Calculated properties

La2Ni2GaAs [Imm2], +1% biaxial strain in the (001) plane
functional: SevenNet-0 (machine-learned potential)
mean atomic volume: 21.4 Å^3/atom

HfZrSi2 [Pmmm]
functional: DFT-LDA
mean atomic volume: 16.9 Å^3/atom

SnHfO4 [I41/a]
functional: GGA-PBEsol
mean atomic volume: 11.2 Å^3/atom

TaYO4 [P-4m2], P = 7.5 GPa
functional: GGA-PBE
mean atomic volume: 11.2 Å^3/atom
experimental value: TaYO4 (P2/c) at ambient pressure: volume = 12.25 Å³/atom (diffraction)

ReTiS2Se2 [Pm], (001) biaxial strain, ε = -1%
functional: PBE+D3(BJ)
mean atomic volume: 18.6 Å^3/atom

InGaAsSb [P3m1], -1% biaxial strain in the (0001) plane
functional: GGA-PBE
mean atomic volume: 29.6 Å^3/atom

AuNaCs2Cl6 [I4/mmm], (110) biaxial strain, ε = -1.2%
functional: GGA-PBE
mean atomic volume: 32.0 Å^3/atom

Ge2SnSe2Te [I4/mmm]
functional: GGA-PBE
mean atomic volume: 27.0 Å^3/atom

HfO2 [P42/nmc], (001) biaxial strain, ε = +2%
functional: CHGNet 0.3.0 (machine-learned potential)
mean atomic volume: 11.6 Å^3/atom
experimental value: unstrained HfO2 (P21/c): volume = 11.53 Å³/atom (diffraction)

Hf2Si3C5 [R3m]
functional: PET-MAD-S 1.6 (machine-learned potential)
mean atomic volume: 12.5 Å^3/atom

BaSiN2 [Cmce], -1% uniaxial strain along [010]
functional: GGA-PBE
mean atomic volume: 15.6 Å^3/atom
experimental value: unstrained BaSiN2 (Cmce): volume = 15.09 Å³/atom (150 K, diffraction)

PbPdAg2O4 [I-4m2], P = 3 GPa
functional: GGA-PBE
mean atomic volume: 13.9 Å^3/atom

AlAg3Co2 [P2/m]
functional: PET-OMat-S (machine-learned potential)
mean atomic volume: 14.9 Å^3/atom

NiAs-type SnPt [P63/mmc], +2% strain applied along the [1-100] axis
functional: MACE-MPA-0 (machine-learned potential)
mean atomic volume: 21.0 Å^3/atom
experimental value: unstrained SnPt (P63/mmc): volume = 19.91 Å³/atom (diffraction)

BiCuCs2Br6 [P4/mmm]
functional: GGA-PBE
mean atomic volume: 36.8 Å^3/atom

AlGaIn2N4 [P3m1], (0001) biaxial strain, ε = -1%
functional: GGA-PBEsol
mean atomic volume: 13.0 Å^3/atom